Within PBEsol, cubic TiV intermetallic in No. 221 is found to have a formation energy of 0.12 eV per atom.

tetragonal lithium mercury gallium sulfide LiHg2GaS4 in No. 82 was studied in r2SCAN+rVV10, where its density equals 5.64 g/cm³, its energy above competing phases equals 21 meV/atom and its cohesive energy equals 3.00 eV/atom.

γ′-tetranickel nitride was studied in PBEsol, where its shear modulus equals 72 GPa and its Young's modulus equals 196 GPa.

CrVO4-type titanium(III) phosphate was studied in r2SCAN+U, where its formation energy equals -2.88 eV per atom.

Within r2SCAN, orthorhombic yttrium manganese rhodium boride Y2MnRh4B4 in No. 69 is found to have a formation energy of -0.69 eV per atom.

Within r2SCAN, the (10-10) surface of Sc2VFe3 in P63/mmc is found to have a surface energy of 1.88 J/m².

monoclinic CuFe2GeC2O4F12 in No. 12 was studied in r2SCAN+rVV10 (remark: the magnetic order is undecided), where its magnetic moment equals 0.05 μB per atom.

In the lab, Na4Zr2Ge3O12 (R-3) shows a volume of 13.77 Å³/atom (diffraction). NASICON-type Na4Zr2Ge3O12 was studied in HSE06, where its volume equals 13.9 Å³ per atom.

Within r2SCAN, SrRu2O4 in P4/mmm is found to have a magnetic moment of 0.00 μB per atom.

Within r2SCAN+rVV10, orthorhombic Rb2AuBi intermetallic in No. 63 is found to have a shear modulus of 6 GPa and a Young's modulus of 16 GPa.

Within r2SCAN, cubic iron cobalt antimonide Fe7Co8Sb in No. 221 is found to have a formation energy of -0.14 eV per atom.

trigonal indium gallium oxide InGaO in No. 156 was studied in r2SCAN, where its density equals 5.99 g/cm³, its energy above competing phases equals 322 meV/atom, its cohesive energy equals 3.55 eV/atom and its states at Fermi level equals 0.10 per eV per atom.

monoclinic titanium tantalum oxide TiTaO3 in No. 4 was studied in r2SCAN+U, where its formation energy equals -2.90 eV per atom.

the (011) orthorhombic tantalum manganese carbide Ta12Mn12C5 surface in No. 44 was studied in r2SCAN, where its surface energy equals 2.43 J/m².

hexagonal Sc2Mn3Fe intermetallic in No. 194 was studied in PBEsol, where its shear modulus equals 55 GPa and its Young's modulus equals 150 GPa.

Within r2SCAN+rVV10, triclinic SbB2CO6 in No. 1 is found to have a volume of 12.6 Å³ per atom.

Ba2GdRuO6 in Fm-3m was studied in r2SCAN, where its magnetic moment equals 0.00 μB per atom.

ScGaN2 in Pmn21 was studied in r2SCAN, where its density equals 5.16 g/cm³, its energy above competing phases equals 60 meV/atom and its cohesive energy equals 5.47 eV/atom.

orthorhombic iron vanadium oxide Fe2V2O7 in No. 43 was studied in r2SCAN+U, where its density equals 3.75 g/cm³.

Within r2SCAN, Na9Li4Fe3Zr3Ti5O27 in P3 is found to have a volume of 11.0 Å³ per atom.

Within r2SCAN+rVV10, trigonal WBi3 intermetallic in No. 164 is found to have a volume of 30.3 Å³ per atom.

cubic vanadium ruthenium zinc germanide V8Ru16ZnGe7 in No. 225 was studied in r2SCAN, where its largest atomic moment equals 0.83 μB, its magnetisation equals 0.17 T, its size of the spin polarisation at Fermi level equals 96 % and its lead of parallel spins over the best other order equals 12 meV per magnetic atom.

Within r2SCAN+U, monoclinic barium nickel titanium oxide BaNi2TiO6 in No. 12 is found to have a magnetic moment of 0.07 μB per atom.

triclinic NaLiCuOF2 in No. 2 was studied in r2SCAN, where its density equals 3.98 g/cm³, its energy above competing phases equals 58 meV/atom and its cohesive energy equals 4.10 eV/atom.

tetragonal LuScTcAu intermetallic in No. 129 was studied in PBEsol, where its density equals 11.58 g/cm³, its energy above competing phases equals 82 meV/atom and its states at Fermi level equals 0.62 per eV per atom.

Within r2SCAN+U, FeZrO4 in P4/mmm is found to have a formation energy of -2.30 eV per atom.

monoclinic tin germanide Sn5Ge4 in No. 12 was studied in r2SCAN, where its density equals 5.53 g/cm³, its energy above competing phases equals 32 meV/atom, its cohesive energy equals 3.50 eV/atom and its states at Fermi level equals 0.01 per eV per atom.

rhombohedral lanthanum copper iron oxide La4Cu3FeO12 in No. 148 was studied in r2SCAN+U, where its density equals 7.07 g/cm³ and its energy above competing phases equals 6 meV/atom.

Within r2SCAN, monoclinic Ca2(CN2)Cl2 in No. 12 is found to have a density of 2.48 g/cm³, an energy above competing phases of -21 meV/atom and a cohesive energy of 5.20 eV/atom.

monoclinic strontium magnesium indium oxide SrMgIn2O5 in No. 11 was studied in r2SCAN, where its magnetic moment equals 0.00 μB per atom.

rhombohedral nickel(III) oxide in No. 167 (double counting: following, bands: r2scan, kelvin: 600) was studied in r2SCAN+DMFT at 600 K, paramagnetic, where its gap of the paramagnet by DMFT equals 0.0 eV, its paramagnet's largest lasting local moment along one axis by DMFT equals 0.68 μB and its largest instantaneous local moment along one axis by DMFT equals 1.41 μB.

orthorhombic strontium magnesium selenide SrMg2Se4 in No. 71 was studied in r2SCAN+rVV10, where its shear modulus equals 24 GPa and its Young's modulus equals 62 GPa.